Simulation summary

DFT-PBEsol run on HfRu2Si2 (I4/mmm, No. 139) finished: cell volume per atom = 15.2 Å³ per atom
hybrid DFT (HSE06) run on Mg2Zr3In3 (C222, No. 21) finished: cell volume per atom = 22.4 Å³ per atom
MACE-MPA-0+D3(BJ) (machine-learned potential) run on CsTiO6I (P312, No. 149), biaxially strained by -1% in the (0001) plane finished: cell volume per atom = 17.6 Å³ per atom
rev-vdW-DF2 run on Sn3C (P63mc, No. 186) finished: cell volume per atom = 25.2 Å³ per atom
vdW-DF-cx run on BaTe (Pm-3m) finished: cell volume per atom = 37.0 Å³ per atom [observed: BaTe (Fm-3m): volume = 42.62 Å³/atom (diffraction)]
PET-OMat-S (machine-learned potential) run on Zr4CoNi (I422) finished: cell volume per atom = 18.4 Å³ per atom
DFT (r2SCAN) run on KInSe (Cmcm, No. 63) finished: cell volume per atom = 31.6 Å³ per atom
DFT-PBEsol run on InSeO3F (P21/m, No. 11) finished: cell volume per atom = 14.9 Å³ per atom
DFT-PBEsol run on KPbTlBr6 (P312, No. 149) finished: cell volume per atom = 37.4 Å³ per atom
hybrid DFT (HSE06) run on ordered Sn0.25Ge0.625Si0.125 (P3m1, No. 156) finished: cell volume per atom = 25.5 Å³ per atom
DFT-PBEsol run on Zn2Sn2Bi2PAs (P1) finished: cell volume per atom = 28.3 Å³ per atom
DFT (r2SCAN) run on MgLaMn2Al (I-4m2, No. 119) (remark: doubtful: it relaxed to a cell whose proportions differ from the given one's by over 8%) finished: cell volume per atom = 22.4 Å³ per atom